Calculated properties

With MEAM (force field), we obtain for MnFeNi₂ [Pmmm, No. 47] a volume of 11.6 Å^3/atom. With r²SCAN, we obtain for KLi₂BN₂ [I4/mmm, No. 139] a calculated lowest direct band-gap energy E_dir of 4.721 eV. Calculations on HfZr2SiO8 [C222] with MACE-MPA-0 (machine-learned potential) (remark: without LO-TO splitting) yield an ω_max(Γ) of 796 cm-1. Calculations on a sheet of SnGeSe₂ (+2% uniaxial strain along a shortest lattice vector) with LDA (remark: without LO-TO splitting) yield an ω_max(Γ) of 227 cm-1. With r²SCAN, we obtain for a sheet of Nb2Te3Se (on the lattice of Hf2Te3Se) (remark: doubtful) an E_vac − EF of 5.02 eV. Calculations on In₃GaSe₄ [Cm, No. 8] (+3.6% uniaxial strain along [010]) with r²SCAN+D3(BJ)-ATM yield a calculated lowest direct band-gap energy E_dir of 0.582 eV. With r²SCAN, we obtain for Bi₂RuAlO₆ [P4/mmm, No. 123] (remark: doubtful: it includes the strain energy of another functional's geometry) an E_form of -1.53 eV per atom. With PBE+D3(BJ), we obtain for NbMo₃S₇Se [P3m1, No. 156] (+1% biaxial strain in the (0001) plane) a volume of 18.2 Å^3/atom. Calculations on Na₅NiSN₂ [P4/mmm, No. 123] with PBEsol yield a calculated bandgap of 0.00 eV. Calculations on Hf₃SiO₈ [Immm, No. 71] (-2.25% biaxial strain in the (100) plane, other dimensions held) with LAK yield a conduction-band effective mass of 1.01 m_0. With PBEsol, we obtain for NdO [Fm-3m, No. 225] a maximum site-projected spin moment of 3.391 Bohr magnetons. Calculations on TaNbC₂ [P-6m2, No. 187] (+2% uniaxial strain along [11-20]) with PBEsol yield a volume of 12.9 Å^3/atom. With PBE, we obtain for YScAlN₃ [I4mm, No. 107] (at 6 GPa) a volumetric strain of -3.300 %. With PBE, we obtain for wurtzite CdS (+0.75% biaxial strain in the (0001) plane) (remark: without LO-TO splitting) an ω_max(Γ) of 278 cm-1. When CdS (F-43m) is measured, the highest zone-centre phonon is 246 cm⁻¹ (film, 4.1 nm, 100 K, in situ resonant Raman). With PBE+D3(BJ), we obtain for Ga₄TeSe₃ [P3m1, No. 156] (at 4 GPa) a directionally averaged hole effective mass (harmonic mean) of 0.158 m_0. With HSE06@PBE, we obtain for thortveitite-type In₂Ge₂O₇ [C2/m, No. 12] (+1% uniaxial strain along [001], other dimensions held) a calculated lowest direct band-gap energy E_dir of 3.683 eV. Measurements on unstrained In2Ge2O7 (C2/m) find a band gap of 4.43 eV.